SevenNet-l3i5+D3(BJ) (machine-learned potential) run on GaInP2 [P3m1] finished: formation energy = -0.26 eV/atom
LDA run on MoNbS3Se [P3m1], (10-10) in-plane biaxial strain of +2.4% finished: density of states within about 0.2 eV of the Fermi level = 0.466 states/eV per atom
GGA-PBEsol run on HfAl2CaO6 [Pmma], Pmma site ordering, fraction of unlike pairs = 33% finished: density = 6.286 g/cm³, mean distance to the nearest neighbour = 1.921 Å, lattice constant a = 5.133 Å, lattice constant b = 7.412 Å, lattice constant c = 5.117 Å
r²SCAN run on orthorhombic perovskite SnSrO3 [Pnma] (remark: doubtful) finished: hole mass (harmonic mean over directions) = 1.877 m_e
GGA-PBEsol run on InTaScC [P3m1], P3m1 site ordering, fraction of unlike pairs = 17% finished: volume = 16.4 Å³/atom
HSE06@PBE run on LiCaAlF6 [P-31c] finished: theoretical smallest direct gap = 10.21 eV [observed: optical gap = 10.7 eV (optical absorption edge)]
EAM (force field) run on Al2Cu5Ni [R-3m], (11-20) in-plane biaxial strain of -2% finished: energy relative to the unstrained cell = 7.149 meV/atom, mean in-plane stress, positive in tension = -4.555 GPa
MACE-MPA-0 (machine-learned potential) run on Hf2SrBaO6 [Amm2] finished: bulk modulus = 121 GPa
GGA-PBEsol run on Ge2HfN4 [Pm] finished: mean distance from the Hf site to its 4 nearest neighbours = 2.007 Å
GGA-PBEsol run on antifluorite Li2S [Fm-3m], (001) in-plane biaxial strain of +1% finished: lowest optical phonon at the zone centre (negative if imaginary) = 324.8 cm⁻¹, mean electronic relative permittivity = 3.953, long-wavelength refractive index (mean over directions) = 1.988, birefringence (extraordinary less ordinary index) = -0.003
GGA-PBE run on Ti2BiLuO6 [P4/mmm] finished: density of states within about 0.2 eV of the Fermi level = 0.587 states/eV per atom
PW91 run on Sn2Cu3Fe3 [P-6m2] finished: theoretical band gap = 0.00 eV
GGA-PBE run on ZnMgO2 [P3m1], +1.6% uniaxial deformation along [0001] finished: volume = 12.4 Å³/atom
GGA-PBEsol run on NbAgO3 [R3c] finished: static dielectric constant = 63.4 [observed: NbAgO3 (Pbcm): static permittivity = 120 (powder, dielectric measurement at 1 MHz)]
GGA-PBE run on shandite-type Sn2Co3S2, (0001) in-plane biaxial strain of +0.5% finished: lattice constant a = 5.415 Å, lattice constant c = 13.13 Å, density = 7.148 g/cm³, mean distance to the nearest neighbour = 2.318 Å, shortest distance from Sn to its first shell of neighbours = 2.689 Å, longest distance from Sn to its first shell of neighbours = 2.877 Å [observed: unstrained Sn2Co3S2 (rhombohedral, R-3m): density = 7.23 g/cm³ (calculated from lattice parameters); unstrained Sn2Co3S2 (R-3m): a = 5.364, c = 13.166 Å (298 K, neutron powder diffraction)]
PET-OMAD-S (machine-learned potential) run on spinel-type MoLi2O4 finished: bulk modulus = 80 GPa